First-principles data

formula & symmetry & case & experimental value & method & remark & result \\
\hline
Hf$_{2}$B$_{3}$ & Cmcm, No. 63 & Ga$_{B}$ (site 3 of 3), 1-in-30 replacement & - & r²SCAN & - & density of states within about 0.4 eV of the Fermi energy 0.259 states/eV per atom \\
CaPt3B & P-6m2 & neutral Pt vacancy, 30-atom cell, from the pure elements & - & PBEsol & - & E$_{f}$ 2.44 eV \\
SnCoTi & Pnma, No. 62 & Zn$_{Sn}$, 1-in-8 replacement & - & r2SCAN+rVV10 & doubtful: it includes the strain energy of another functional's geometry & energy of substitution 1.00 eV \\
Ca4AuGa3 & Pmm2 & neutral Au-on-Ga antisite (site 2 of 3), 32-atom cell, from the pure elements & - & r2SCAN+rVV10+SOC & doubtful: it includes the strain energy of another functional's geometry & E$_{f}$ -0.35 eV \\
CmCl$_{3}$(0001) slab & P6$_{3}$/m, No. 176 & 8.2 Å slab & - & HISS & - & highest spin moment of any atom 6.800 μB \\
Pd3Se4 & R-3m & neutral Se vacancy (site 1 of 2), 28-atom cell & - & LDA & - & density of states within about 0.4 eV of the Fermi energy 0.493 states/eV per atom \\
thortveitite-type Sc2Ge2O7 & C2/m & V substituting for Ge, 1 in 6 & - & HSE06 & - & calculated largest energy gap near the Fermi level 2.921 eV; calculated energy separation between the highest filled and lowest empty states 2.921 eV; cell spin magnetic moment 1 μB; highest spin moment of any atom 0.789 μB \\
NiIrY$_{2}$(010) slab & Amm2, No. 38 & 11.6 Å slab & - & PBEsol & - & density of states within about 0.2 eV of the Fermi energy 0.744 states/eV per atom \\
Sn$_{2}$In$_{3}$Au$_{4}$Sb & P3m1, No. 156 & V$_{Au}^{0}$ (next to 1 Au, 4 In and 3 Sn), 30-atom supercell, elemental reference states & - & r2SCAN-L & doubtful: it includes the strain energy of another functional's geometry & E$_{f}$ 0.65 eV \\
Al$_{2}$Ga$_{2}$As$_{3}$Sb & P3m1, No. 156 & Be$_{Al}$ (site 2 of 2), 1-in-8 replacement & - & HSE06 & - & energy of substitution 1.05 eV \\
L12 Cu$_{3}$Au & Pm-3m, No. 221 & In$_{Cu}$, with 8.33% indium & - & SG4 & - & density of states within about 0.4 eV of the Fermi energy 0.314 states/eV per atom \\
AlCuCoTa(110) slab & F-43m, No. 216 & 4.2 Å slab & - & PBEsol & - & surface energy γ 2.25 J/m² \\
Zn$_{5}$Hg$_{2}$S$_{6}$Se & P1, No. 1 & V$_{Zn}^{0}$ (site 3 of 5), 28-atom supercell, elemental reference states & - & r²SCAN & - & E$_{f}$ 4.15 eV \\
Pt$_{5}$Ta$_{4}$ & I4/mmm, No. 139 & - & - & vdW-DF3-opt1 & doubtful: it includes the strain energy of another functional's geometry & formation energy -0.52 eV atom⁻¹ \\
Cd3ZnTe4 & Pm & neutral Cd vacancy (site 1 of 3), 32-atom cell & - & PBEsol & doubtful: the moment doesn't fit the electron count, so bands are partly filled on this k-mesh & cell spin magnetic moment 0.748 μB; highest spin moment of any atom 0.102 μB \\
Bi$_{2}$EuCa$_{3}$Sb$_{4}$ & Cm, No. 8 & - & - & PBEsol & - & mean interatomic distance between calcium and its 8 nearest neighbouring atoms 3.319 angstrom; mean interatomic distance between europium and its 8 nearest neighbouring atoms 3.323 angstrom \\
SnKFBr$_{2}$ & P2$_{1}$/m, No. 11 & two-dimensional structure, 2-layer-thick film & - & HSE06+D3 & - & ionization potential 6.41 eV \\
Fe5Al8 & I-43m & - & - & MS-PBEl & - & density of states within about 0.4 eV of the Fermi energy 0.361 states/eV per atom; spin polarization near E$_{F}$ -38.32 %; highest spin moment of any atom 1.993 μB \\
SnZrSr$_{2}$O$_{6}$ & C2/m, No. 12 & V$_{Sr}^{0}$, 30-atom supercell, elemental reference states & - & PET-OMat-S (machine-learned potential) & - & E$_{f}$ 8.60 eV \\
Au2Al & - & (001) film, about 11 Å thick & - & LDA & - & work function 4.96 eV \\
Zn$_{2}$CdO$_{3}$(100) slab & I-4m2, No. 119 & 9.9 Å slab & - & r²SCAN & - & surface energy γ 1.03 J/m² \\
Gd$_{2}$SiO$_{5}$ & P2$_{1}$/c, No. 14 & - & band gap = 5.95 eV & HISS & - & calculated largest energy gap near the Fermi level 7.176 eV; calculated energy separation between the highest filled and lowest empty states 7.176 eV; highest spin moment of any atom 6.938 μB \\
Zn$_{4}$Sc$_{3}$Si$_{2}$(10-10) slab & P-62m, No. 189 & 11.1 Å slab & - & r²SCAN & - & density of states within about 0.2 eV of the Fermi energy 0.354 states/eV per atom \\
Cu$_{7}$Rh$_{3}$(110) slab & C2/m, No. 12 & 7.0 Å slab & - & r2SCAN+D3(BJ)-ATM & - & density of states within about 0.2 eV of the Fermi energy 0.975 states/eV per atom \\
Pb$_{2}$SnFe$_{2}$V & Amm2, No. 38 & - & - & PBEsol & - & density of states within about 0.4 eV of the Fermi energy 0.872 states/eV per atom; spin polarization near E$_{F}$ 13.11 %; highest spin moment of any atom 2.004 μB; mixing enthalpy with respect to Cmmm VFe$_{2}$Sn$_{3}$ and Cmmm VFe$_{2}$Pb$_{3}$ -5.786 meV per atom \\
CaO$_{2}$(001) slab & Immm, No. 71 & 6.8 Å slab & - & LDA & - & ionization potential 3.92 eV \\
MoO$_{3}$ & Pnna, No. 52 & - & MoO3 (orthorhombic, Pnma): band gap = 3.03 eV (powder, UV-vis diffuse reflectance) & r²SCAN & - & calculated largest energy gap near the Fermi level 2.183 eV; calculated energy separation between the highest filled and lowest empty states 2.183 eV \\
Mn$_{2}$MgP$_{2}$O$_{8}$F$_{2}$ & P-1, No. 2 & Si$_{P}$, 1-in-4 replacement & - & r²SCAN & - & calculated largest energy gap near the Fermi level 0.728 eV; calculated energy separation between the highest filled and lowest empty states 0.728 eV \\
YScAsSe & R3m & neutral As vacancy, 28-atom cell & - & PBEsol & - & density of states within about 0.4 eV of the Fermi energy 0.521 states/eV per atom \\
Ta$_{3}$B$_{4}$ & Immm, No. 71 & - & - & optPBE-vdW & - & density of states within about 0.4 eV of the Fermi energy 0.275 states/eV per atom \\
Co2Cu5 & C2/m & (100) surface, 8.2 Å film & - & HSE12s & - & work function 4.25 eV \\
NiAs-type MgTe & P63/mmc & Ge substituting for Te, 2.78% Ge & - & DD-RSH-CAM & - & cell spin magnetic moment 2 μB; highest spin moment of any atom 0.723 μB \\